DFT results

DFT-PBEsol run on akimotoite (MgSiO3) in R-3 finished: calculated band gap = 6.02 eV [measured: MgSiO3 (enstatite, Pbca): band gap = 8.8 eV (300 K, normal-incidence specular reflectance)]
DFT (LDA) run on AlIn2AsSb2 in P3m1, trigonal, under biaxial strain of +3% in the (0001) plane finished: energy relative to the unstrained cell = 17.47 meV/atom, mean in-plane stress, positive in tension = 2.968 GPa
DFT-PBEsol run on ordered CdSe0.2Te0.8 in R3m, rhombohedral, (0001) biaxial strain, ε∥ = -3.6%, ε⊥ = 0 finished: mean distance to the nearest neighbour = 2.694 Å, shortest distance from Cd to its first shell of neighbours = 2.588 Å, longest distance from Cd to its first shell of neighbours = 2.760 Å
WC run on Zr2WTa4C7 in Cm, monoclinic finished: density of states within about 0.4 eV of the Fermi level = 0.288 states/eV per atom
DFT (LDA) run on Hf3TiC3N in R3m, rhombohedral, under biaxial strain of +1% in the (0001) plane finished: density of states within about 0.2 eV of the Fermi level = 0.194 states/eV per atom
PW91 run on SnTiPb2O6 in P4/mmm, tetragonal finished: hole mass (harmonic mean over directions) = 0.479 m_e
DFT (LDA) run on cubic barium titanate in Pm-3m, cubic, +2% [001] uniaxial strain, lateral dimensions fixed (remark: doubtful: the differences between the cells may be largely numerical noise or rounding) finished: hole mass (harmonic mean over directions) = 1.095 m_e
DFT-PBE run on tetragonal BaFe2As2 in I4/mmm, -0.5% biaxial strain in the (001) plane (remark: doubtful) finished: volume = 19.7 Å³ per atom [measured: unstrained BaFe2As2 (I4/mmm): volume = 20.43 Å³/atom (293 K, diffraction)]
r2SCAN+D3(BJ) run on ordered Sb2S0.5Te2.5 in Pm, monoclinic (remark: doubtful: it includes the strain energy of another functional's geometry) finished: energy of formation = -0.14 eV per atom
DFT-PBEsol run on In3GaSb4 in P-43m finished: lowest optical phonon at the zone centre (negative if imaginary) = 37.39 cm⁻¹
DFT-PBE run on HfTi2V2N5 in R3m, +1.6% biaxial strain in the (0001) plane, other dimensions held finished: mean distance to the nearest neighbour = 2.142 Å, shortest distance from V to its first shell of neighbours = 2.101 Å, longest distance from V to its first shell of neighbours = 2.144 Å
DFT-PBE run on ordered Sn0.375Si0.625 in P3m1, trigonal finished: energy of formation = 0.20 eV per atom
PBE+U run on Na10GdSn12 in I-43m finished: volume = 31.3 Å³ per atom
r2SCAN+D3(BJ) run on Sb2Se3 in C2/m finished: density = 5.676 g/cm³, mean distance to the nearest neighbour = 2.620 Å, lattice constant a = 14.69 Å, lattice constant b = 3.954 Å, lattice constant c = 9.740 Å, β of the conventional cell = 96.22 ° [measured: Sb2Se3 (orthorhombic, Pnma): density = 5.84 g/cm³]
PET-OMAD-S (machine-learned potential) run on Cd5Hg3Te8 in Pm, +1.5% biaxial strain in the (010) plane finished: energy relative to the unstrained cell = 2.775 meV/atom, mean in-plane stress, positive in tension = 0.874 GPa
PBEsol+SOC run on platinum diselenide, sheet finished: ionization potential = 5.52 eV